Simulation summary

wolframite-type WNiO4 by HLE17 (remark: not the ground state) -> largest local spin magnetic moment μ_spin 1.623 μB [expt.: ordered moment = 2.25 μB (single crystal, for Ni, single-crystal neutron diffraction)]
monoclinic VZrTe4 in P2/m, no. 10, nanosheet, 2-layer by rVV10 -> largest local spin magnetic moment μ_spin 1.530 μB
(010) monoclinic AgFe2S3 surface in P2_1/c, no. 14, film 9.2 angstroms in thickness by HISS -> largest local spin magnetic moment μ_spin 3.316 μB
stannite-type CoCu2GeS4 by BEEF-vdW (remark: not the ground state) -> largest local spin magnetic moment μ_spin 2.153 μB
(111) cubic ReRb2I6 surface in Fm-3m, no. 225, film 6.5 angstroms in thickness by r²SCAN+SOC (remark: not the ground state) -> largest local spin magnetic moment μ_spin 2.445 μB, maximum on-site orbital magnetic moment (absolute value) 0.093 μB
(110) tetragonal Fe5V4Nb surface in P4/mmm, no. 123, film 5.9 angstroms in thickness by DFT-PBEsol (remark: doubtful) -> largest local spin magnetic moment μ_spin 0.000 μB, spin polarization near the Fermi level -16.07 %
tetragonal VRb2Cl4Br2 in I4/mmm, no. 139 by DFT-HSE06 -> largest local spin magnetic moment μ_spin 1.094 μB
monoclinic BiFe2Sb3F16 in Cm, no. 8 by DFT-PBEsol -> largest local spin magnetic moment μ_spin 3.481 μB, formation energy referenced to the C2/m phases of FeBi2F8 and FeSb2F8 5.694 meV per atom